Simulation summary

Q: What does rev-vdW-DF2 give for an isolated sheet of Br4 Mn1 Zn1 (P2/m) (1 ML)?
A: The largest spin moment on one atom is 4.389 μB.

Task: estimate the DFT-LDA result for PtNiF4 (Cmmm) (remark: doubtful).
Answer: largest spin moment on one atom 1.337 μB

Q: What does HSEsol give for wurtz-stannite Cu2MnSiS4?
A: The largest spin moment on one atom is 4.445 μB.
Experimentally, Cu2MnSiS4 (Pmn21) has an ordered moment of 4.1 μB (for Mn, 2 K, neutron powder diffraction).

Task: estimate the r2SCAN meta-GGA result for a thin film exposing the (001) face of Ca1 Ge1 (~8 Å thick, outermost Ca replaced by Gd).
Answer: largest spin moment on one atom 7.122 μB